Ba2HgSnH8 in P4mm by PBE+D3 (remark: doubtful: it includes the strain energy of another functional's geometry) -> heat of formation -0.11 eV atom⁻¹
wurtzite gallium arsenide in P6_3mc, #186 by DFT-PBEsol -> single-crystal elastic constant C33 155.2 GPa, single-crystal elastic constant C44 34.45 GPa, Voigt-Reuss-Hill Poisson ratio ν_VRH 0.246, empirical-model Hv 6.452 GPa, longitudinal sound speed in the polycrystalline material 4.891 km s⁻¹, vt (polycrystal) 2.839 km s⁻¹; vs lab value: GaAs (F-43m): longitudinal speed of sound 5.24 km/s, transverse speed of sound 3.35 km/s (single crystal, 300 K, piezoelectrically active shear mode); GaAs (phase not stated): Knoop hardness 750 kgf/mm², or 7.35 GPa (single crystal, 25 g indentation load); GaAs (sphalerite, F-43m): Poisson's ratio 0.29
PbHgTe2 in P4/mmm by MACE-MPA-0 (machine-learned potential) -> heat of formation -0.21 eV atom⁻¹
As4P3I3, 2D slab by HSE06@PBE -> calculated minimum direct energy gap 0.637 eV
Mn3Sn in I4/mmm, +3.6% biaxial strain in the (001) plane by DFT-PBEsol -> mean atomic volume 14.1 Å^3/atom; vs lab value: unstrained Mn3Sn (P63/mmc): volume 15.77 Å³/atom (diffraction)
RhNiCu in P3m1, #156, keeping the CoNiCu lattice by vdW-DF2 -> magnetization M 0.33 μB/atom
24R-silicon carbide, +2.4% (10-10) biaxial strain by MEAM (force field) -> mean atomic volume 10.7 Å^3/atom; vs lab value: unstrained SiC (24-layer polytype, R3m): volume 10.37 Å³/atom (diffraction)
InGaNAs in P3m1, #156, +1.6% (0001) biaxial strain by DFT-PBEsol -> unit-cell edge length a 3.664 Å, lattice constant c 6.533 Å, D_calc 5.980 g/cm^3, nearest-neighbor distance averaged over all atoms 2.248 Å, minimum distance from In to its nearest neighbors 2.162 Å, d_max from In to its first coordination shell 2.162 Å
ZrSn4S8Se2 in P3m1 by r²SCAN+rVV10 -> hole effective mass mh* harmonically averaged over directions 0.604 m0
Co2AlNi in Pmmm, #47 by EAM (force field) (remark: without LO-TO splitting) -> highest phonon wavenumber at q = 0 (without LO–TO splitting) 314 cm-1
beta-germanium nitride in P6_3/m, #176 by DFT (LDA) -> heat of formation -0.33 eV atom⁻¹; vs lab value: Ge3N4 (phase not stated): formation enthalpy -65.3 kJ/mol (298 K)
antimony trisulfide in R-3m, #166 by r²SCAN+rVV10 -> calculated band gap 0.53 eV; vs lab value: Sb2S3 (orthorhombic, Pnma): band gap 1.7 eV (300 K)
MgZn3O4 in Amm2 by GW (G0W0@PBE) -> calculated band gap 2.64 eV; vs lab value: Mg0.25Zn0.75O (alloy, wurtzite, P63mc): band gap 3.8 eV (film, 300 K, optical absorption)
NiAl2 in P-3m1 by rev-vdW-DF2 -> lowest optical-branch frequency at the BZ center (negative for an imaginary mode) 165.7 cm-1
Nb3N2O3 in Cmc2_1, #36 by MACE-MPA-0 (machine-learned potential) (remark: doubtful: it relaxed to a cell whose proportions differ from the given one's by over 8%; without LO-TO splitting) -> highest phonon wavenumber at q = 0 (without LO–TO splitting) 615 cm-1
Ge5SiN8 in I-4, #82, +2% equibiaxial strain in (001), other strain components zero by DFT-PBEsol (remark: doubtful) -> hole effective mass mh* harmonically averaged over directions 1.487 m0